DFT results

monoclinic intermetallic PtPdCd2 (C2/m) by PET-OMAD-S (machine-learned potential) (remark: without LO-TO splitting) => highest phonon wavenumber at q = 0 (without LO–TO splitting) 203 cm⁻¹
orthorhombic silica (SiO2) (Ama2) by LDA => calculated minimum direct band gap 6.441 eV; vs measured: SiO2 (P42/mnm): optical gap = 8.75 eV (single crystal, 290 K, optical absorption threshold)
TiNb3O8 (Immm) by LDA => calculated VBM–CBM gap 0.0 eV
2H-tungsten diselenide by r²SCAN+rVV10 => average volume per atom 21 Å3/atom; vs measured: volume = 20.15 Å³/atom (diffraction)
tetragonal PbSi9 (lead silicide) (I-4), [110]–[001] shear strain: +3.6% by r²SCAN => nearest-neighbor distance averaged over all atoms 2.373 angstrom, min. Pb–1NN distance 2.613 angstrom, maximum first-shell Pb–neighbour separation r_max 2.646 angstrom
ZrSiS (P4/nmm), +1.2% biaxial strain in the (001) plane by PBEsol => average volume per atom 17 Å3/atom; vs measured: unstrained ZrSiS (P4/nmm): volume = 16.95 Å³/atom (diffraction)
hexagonal MoPI (P-6m2) by r²SCAN+rVV10 => average DOS within approximately ±0.2 eV of the Fermi level 0.533 states/eV per atom, spin polarisation in the vicinity of the Fermi level 46.18 %, max. atomic spin moment m_s 1.725 Bohr magnetons
orthorhombic intermetallic Ti2NiSn (Ama2) by PBEsol => density of states at the Fermi energy 0.906 states/eV per atom
trigonal intermetallic Fe2Ni (P-3m1), -3.6% equibiaxial strain in (0001) by PBE => average volume per atom 11 Å3/atom
hexagonal intermetallic CoAg3 (P-6m2), +2% equibiaxial strain in (0001), other strain components zero by RPBE => average DOS within approximately ±0.2 eV of the Fermi level 0.736 states/eV per atom, average Fermi velocity 4.365 10⁵ m/s, spin polarisation in the vicinity of the Fermi level -60.15 %, max. atomic spin moment m_s 1.909 Bohr magnetons
tetragonal Re5As4 (rhenium arsenide) (I4/m) by LDA (remark: doubtful: it includes the strain energy of another functional's geometry) => formation enthalpy 0.1 eV/atom
trigonal MgBe2P2 (magnesium beryllium phosphide) (P-3m1), uniaxial strain ε = -1.6% along [11-20] by LDA => average strain perpendicular to the loading direction 0.304 %
PtNiSi2 (Pmc21) by PET-OMat-S (machine-learned potential) => average volume per atom 14 Å3/atom
TlAlSb2 (P-4m2) by PBEsol => average volume per atom 33 Å3/atom
tetragonal KBiHf2Se6 (potassium bismuth hafnium selenide) (P4/mmm) by PBE (remark: doubtful) => average DOS within approximately ±0.2 eV of the Fermi level 0.115 states/eV per atom
Sn2Pb3Ge5 (R3m) by PBEsol => formation enthalpy 0.2 eV/atom